DFT results

Task: estimate the HSE06 result for Bi2CdSr2 in Cmc2_1.
Answer: ΔE_f -0.8 eV atom⁻¹

Task: estimate the HSE06+D3(BJ) result for H2InI5 in P1.
Answer: calculated E_g^dir 3.288 eV

Q: What does r2SCAN+D3(BJ)-ATM give for Sb4Se4Br3Cl in Cm?
A: The atomic volume is 30 A^3/atom.

Task: estimate the vdW-DF-cx result for spinel In2CdO4 in Fd-3m (+1% uniaxial strain along [001]).
Answer: lowest optical phonon frequency at Γ (imaginary shown as negative) 72.82 cm-1

Q: What does r²SCAN give for Bi2Al2In3 in C2/m (on the lattice of In3Ga2Bi2) (remark: doubtful: it relaxed to a cell whose proportions differ from the given one's by over 8%)?
A: The lowest optical phonon frequency at Γ (imaginary shown as negative) is 16.77 cm-1.

Q: What does PBEsol give for α-MgSO4 (at 2.5 GPa)?
A: The incompressibility is 84 GPa.
In experiments on MgSO4 (Cmcm), the bulk modulus is 64.11 GPa (neutron powder diffraction to 6.4 GPa at room temperature).

Task: estimate the SCAN+rVV10 result for Sc4P3Se in Pm-3m.
Answer: atomic volume 19 A^3/atom

Q: What does rVV10 give for Sn2S3 in C2/m (remark: doubtful: it relaxed to a cell whose proportions differ from the given one's by over 8%)?
A: The atomic volume is 24 A^3/atom.
Measurements on Sn2S3 (Pnma) find a volume of 23.28 Å³/atom (diffraction).

Q: What does r²SCAN give for YRb2H5 in I4mm (remark: doubtful: it relaxed to a cell whose proportions differ from the given one's by over 8%)?
A: The atomic volume is 29 A^3/atom.

Q: What does PBEsol give for YSm2Cd in P4mm?
A: The ΔE_f is -0.2 eV atom⁻¹.

Q: What does r2SCAN+SOC give for TaV5Pd4 in Cmmm?
A: The DOS within ~0.4 eV of E_F is 0.906 states/eV per atom and the mixing energy relative to Ta3Pd2 and V3Pd2 in the I4/mmm structure is 51.60 meV atom⁻¹.

Q: What does PBEsol give for Ga2Zn in Fm-3m?
A: The atomic volume is 18 A^3/atom.

Q: What does PBEsol give for ZnGeN2 in R-3m (+2% biaxial strain in the (10-10) plane)?
A: The calculated E_gap is 0.5 eV.
Experiment gives unstrained ZnGeN2 (Pna21) a band gap of 3.3 eV (approximate value).

Q: What does r2SCANh give for Sc3AlN4 in Pmmn (remark: doubtful)?
A: The calculated E_g^dir is 1.305 eV.

Task: estimate the r²SCAN result for Hf2In2N in R-3m.
Answer: resistivity ρ at 300 K 22 uOhm cm

Task: estimate the PBEsol result for AuRb2Cs2I2Br in Cmmm.
Answer: average electron effective mass 0.72 mₑ

Task: estimate the PET-MAD-S 1.6 (machine-learned potential) result for MgHg4Te5 in R3m.
Answer: lowest optical phonon frequency at Γ (imaginary shown as negative) 12.80 cm-1, direction-averaged lattice contribution to the thermal conductivity at room temperature 1.150 W/(m K), phonon thermal conductivity perpendicular to the c-axis at room temperature 1.268 W/(m K) and average κ_L at room temperature (isotopically pure) 1.157 W/(m K)

Q: What does PET-MAD-S 1.6 (machine-learned potential) give for AuPd2RhMg4 in R-3m (+1% uniaxial strain along [0001])?
A: The lowest optical phonon frequency at Γ (imaginary shown as negative) is 75.06 cm-1.

Task: estimate the PET-OMat-S (machine-learned potential) result for WMo6 in R-3m (remark: without LO-TO splitting).
Answer: highest-frequency Γ mode without LO–TO splitting 222 cm-1

Task: estimate the optB86b-vdW result for BeCd3S2Se2 in R3m.
Answer: ΔE_f -0.7 eV atom⁻¹

Task: estimate the GW (G0W0@HSE06) result for InKCl3 in R3 (-1% biaxial strain in the (0001) plane).
Answer: calculated E_gap 4.5 eV

Q: What does WC give for Y2ScInN4 in Cmmm (-2.4% biaxial strain in the (001) plane)?
A: The calculated E_gap is 0.7 eV.

Q: What does r²SCAN give for BeZn4Se2Te3 in Cm (at 1 GPa)?
A: The length of lattice vector a is 21.33 angstrom, the lattice constant b is 4.111 angstrom, the c is 5.803 angstrom, the calculated density is 5.501 g cm⁻³, the avg. NN distance r_NN is 2.439 angstrom and the minimum distance from Te to its nearest neighbors is 2.450 angstrom.

Q: What does LDA give for TiN in P-62m?
A: The ΔE_f is -1.7 eV atom⁻¹.
Measurements on TiN (NaCl type, Fm-3m) find a formation enthalpy of -336.6 kJ/mol, or -1.744 eV/atom.

Task: estimate the r2SCAN+D3(BJ) result for SrS2 in Immm.
Answer: atomic volume 26 A^3/atom

Q: What does PBEsol give for CsRbGa2O4 in I-4?
A: The atomic volume is 17 A^3/atom.

Task: estimate the PBEsol result for AlY2N3 in Immm (remark: without LO-TO splitting).
Answer: highest-frequency Γ mode without LO–TO splitting 582 cm-1

Q: What does r²SCAN give for AgInTe2 in I-42d (at 1.5 GPa)?
A: The lowest optical phonon frequency at Γ (imaginary shown as negative) is 24.39 cm-1.

Task: estimate the LDA result for PbBePAs in I2_12_12_1 (remark: doubtful: it includes the strain energy of another functional's geometry).
Answer: ΔE_f 0.0 eV atom⁻¹

Q: What does HSE06 give for FeLu3Sb in Pm-3m?
A: The incompressibility is 62 GPa.

Q: What does PBEsol0 give for AlB2N3 in Cm (+1% biaxial strain in the (001) plane)?
A: The calculated E_gap is 4.7 eV.

Task: estimate the HSE06 result for Au3Mg2Sb in P-3m1 (remark: without LO-TO splitting).
Answer: highest-frequency Γ mode without LO–TO splitting 235 cm-1